DFT results

rock-salt indium phosphide [Fm-3m, cubic] by GGA-PBE → volume 21.2 Å³ per atom; vs expt.: InP (F-43m): volume 25.27 Å³/atom (diffraction)
TaVO<sub>5</sub> [P2<sub>1</sub>/m, monoclinic], under 10 GPa by MACE-MPA-0 (machine-learned potential) → volume 12.6 Å³ per atom; vs expt.: TaVO5 (Pnma) at ambient pressure: volume 16.19 Å³/atom (diffraction)